TiRuZn (I4mm), neutral Zn-on-Ru antisite, 27-atom cell, from the pure elements
functional: BLYP
remark: doubtful: it includes the strain energy of another functional's geometry
defect formation energy: 1.62 eV

RbGdO2 (R-3m), (11-20) surface, 3.5 Å film
functional: LDA
maximum spin magnetic moment on a single atom: 6.812 μ_B

Ti$_{8}$N$_{3}$O$_{2}$(110) surface (C2/m, monoclinic), 5.0 Å film
functional: r2SCAN
remark: doubtful: it includes the strain energy of another functional's geometry
γ$_{surf}$: 2.13 J m⁻²

MnCr$_{2}$TeO$_{8}$ (Cmmm, orthorhombic)
functional: PBEsol
remark: not the ground state
mean atomic volume: 10.1 Å³ per atom

GaAl$_{3}$AsPSb$_{2}$ (Cm, monoclinic)
functional: HSE06
mean atomic volume: 25.3 Å³ per atom

Zr$_{2}$AuAg(110) surface (P4/mmm, tetragonal), 6.5 Å film
functional: PBEsol
γ$_{surf}$: 1.54 J m⁻²

La2NiO4 (Cmce)
functional: r2SCAN
remark: doubtful: it includes the strain energy of another functional's geometry
ΔE$_{f}$: -2.97 eV per atom

Ca$_{4}$Cu (Pm$\bar{3}$m, cubic)
functional: PBEsol+D3(BJ)
remark: doubtful
electronic DOS in a window of about ±0.4 eV centered on the Fermi energy: 1.057 states/eV per atom

Al$_{5}$N$_{2}$PSbAs (Cm, monoclinic)
functional: optB88-vdW
electronic DOS in a window of about ±0.4 eV centered on the Fermi energy: 0.169 states/eV per atom

ordered ZnP$_{0.5}$Sb$_{1.5}$ (Cmc2$_{1}$, orthorhombic)
functional: PBEsol
ΔE$_{f}$: 0.11 eV per atom

NaAcPb2S4 (I4/mmm), (100) surface, 5.9 Å film
functional: PBEsol
electron affinity χ: 2.50 eV

YSi$_{3}$ (I4/mmm, tetragonal)
functional: optB88-vdW
electronic DOS in a window of about ±0.4 eV centered on the Fermi energy: 0.360 states/eV per atom

In$_{2}$GaPAs$_{2}$ (Pm, monoclinic), S$_{As}$ center (site 4 of 4), 1 in 8
functional: r2SCAN
lattice parameter a: 7.226 Å
b lattice parameter: 4.170 Å
lattice parameter c: 10.25 Å
avg. dopant–NN distance (4 neighbors): 2.636 Å
relative variation of the volume per atom: 0.377 %

BaPt$_{4}$Si$_{4}$(100) surface (I4/m, tetragonal), 16.9 Å film
functional: r2SCAN+SOC
work function Φ: 4.23 eV

KLi$_{2}$F$_{3}$(100) surface (I4/mmm, tetragonal), 7.5 Å film
functional: HSE06
γ$_{surf}$: 0.41 J m⁻²

LaPt(110) surface (Fm$\bar{3}$m, cubic), 12.6 Å film
functional: PBEsol
electronic DOS in a window of about ±0.2 eV centered on the Fermi energy: 0.546 states/eV per atom

CoCu$_{2}$Al$_{2}$ (I4mm, tetragonal)
functional: PBEsol+DMFT
theoretical band gap: 0.00 eV

HfAg, (001)-oriented slab, about 13 Å thick, with Ti for the outermost Hf
functional: r2SCAN
net spin moment: 0.43 μ_B/atom

GaSb (R$\bar{3}$m, rhombohedral)
functional: r2SCAN
ΔE$_{f}$: -0.15 eV per atom
experimental value: GaSb (F-43m): formation enthalpy = -41.9 kJ/mol

α-Sr$_{2}$VO$_{4}$ (I4/mmm, tetragonal)
functional: PBEsol
remark: doubtful: differences from other cells or methods may come from unequal k-meshes, smearings or other settings
maximum spin magnetic moment on a single atom: 0.563 μ_B

ordered In$_{0.5}$Ga$_{0.5}$As (R$\bar{3}$m, rhombohedral)
functional: r2SCAN
mean atomic volume: 20.9 Å³ per atom

YbPd$_{2}$Si (Pnma, orthorhombic)
functional: PBEsol
mean atomic volume: 16.9 Å³ per atom
experimental value: volume = 16.92 Å³/atom (298 K, diffraction)

RhAuSn$_{2}$ (P$\bar{3}$m1, trigonal)
functional: HSE06
remark: doubtful: it includes the strain energy of another functional's geometry
ΔE$_{f}$: -0.42 eV per atom

1T-ZrTe$_{2}$ (P$\bar{3}$m1, trigonal), Mg$_{Zr}$ center, 1 in 9
functional: r2SCAN+rVV10
lattice parameter a: 3.994 Å
lattice parameter c: 6.692 Å
avg. dopant–NN distance (6 neighbors): 2.937 Å
relative variation of the volume per atom: -0.251 %

Mo$_{2}$V$_{2}$S$_{7}$Te (P3m1, trigonal), Vac$_{S}^{×}$ center (site 6 of 7), 36-atom cell, from the pure elements
functional: rVV10
defect formation energy: 1.32 eV

SiS$_{2}$ (P2$_{1}$/c, monoclinic), Sb$_{Si}$ center, 1 in 12
functional: r2SCAN0
remark: doubtful
theoretical largest gap near E$_{F}$: 2.122 eV

MnCu$_{4}$In (P6$_{3}$mc, hexagonal)
functional: HSE06
net spin moment: 0.75 μ_B/atom

YAg9Bi2 (C2/m), neutral Ag vacancy (site 1 of 3), 36-atom cell
functional: LDA
electronic DOS in a window of about ±0.4 eV centered on the Fermi energy: 0.437 states/eV per atom

Zr$_{4}$SnC$_{2}$Se(11$\bar{2}$0) surface (P$\bar{6}$m2, hexagonal), 6.8 Å film
functional: r2SCAN
⟨d$_{NN}$⟩: 2.374 Å
slab thickness between the outermost nuclei: 5.982 Å
shortest interatomic distance: 2.176 Å

Hf$_{2}$ZrTaS$_{8}$ (P2/m, monoclinic), Zr$_{Hf}^{×}$ center (site 1 of 2), 24-atom cell
functional: GAM
electronic DOS in a window of about ±0.4 eV centered on the Fermi energy: 0.304 states/eV per atom

Mg3Y2Cu (R-3m)
functional: PBEsol
electronic DOS in a window of about ±0.4 eV centered on the Fermi energy: 0.958 states/eV per atom

Se (Cmcm, orthorhombic)
functional: HSE06
theoretical band gap: 0.00 eV
experimental value: Se (trigonal, P3121): band gap = 1.87 eV